crystal & space group & experiment & theory & volume [Å3/atom] \\
\hline
Li4ZnP2 & R3m & - & LAK & 14.3 \\
lithium cyanamide & I4/mmm & volume 11.78 Å³/atom (diffraction) & GGA-PBE & 12.0 \\
UVN2 & Pnma & volume 11.57 Å³/atom (diffraction) & r²SCAN & 11.5 \\
NaNiVF6 & R3 & - & r2SCAN+U & 12.6 \\